{"compound": "CuAlSiSe₄", "space_group": "I4̄, no. 82", "system": "+3% (001) biaxial strain", "method": "DFT (PBE)", "V/N [Å^3/atom]": 24.0}
{"compound": "Nb₂CuAl", "space_group": "Pmmm, no. 47", "method": "DFT (r2SCAN)", "V/N [Å^3/atom]": 15.8}
{"compound": "BAlAsSb", "space_group": "P3m1, no. 156", "method": "PBE+D4", "V/N [Å^3/atom]": 20.6}
{"compound": "ThRu₂Pb₂", "space_group": "I4/mmm, no. 139", "method": "AM05", "V/N [Å^3/atom]": 22.1}
{"compound": "Sn₃Ge₃N₈", "space_group": "C2, no. 5", "method": "PET-OMAD-S (machine-learned potential)", "V/N [Å^3/atom]": 13.0}
{"compound": "NaLiAg₂In₄S₈", "space_group": "C2, no. 5", "method": "DFT (PBEsol)", "V/N [Å^3/atom]": 24.1}
{"compound": "hexagonal close-packed lithium metal", "method": "DFT (PBE)", "V/N [Å^3/atom]": 20.1, "observed": "volume 21.34 Å³/atom (78 K, diffraction)"}
{"compound": "TaW₂MoSe₈", "space_group": "Pmm2, no. 25", "system": "-1% (010) biaxial strain", "method": "GFN1-xTB (tight binding)", "V/N [Å^3/atom]": 18.5}
{"compound": "PdNiIn₃", "space_group": "P3m1, no. 156", "system": "uniaxial strain ∥ [0001]: -0.75%", "method": "DFT (PBEsol)", "V/N [Å^3/atom]": 18.5}
{"compound": "RhCo", "space_group": "R3̄m, no. 166", "system": "+2.4% (112̄0) biaxial strain", "method": "PW91", "V/N [Å^3/atom]": 13.2}
{"compound": "AlSb", "space_group": "R-3m", "system": "at 2 GPa", "method": "DFT (PBEsol)", "V/N [Å^3/atom]": 21.6, "observed": "AlSb (F-43m) at ambient pressure: volume 28.86 Å³/atom (diffraction)"}
{"compound": "GeSi₄C₄Sn", "space_group": "Imm2, no. 44", "system": "+2% (001) biaxial strain", "method": "GFN1-xTB (tight binding)", "V/N [Å^3/atom]": 13.5}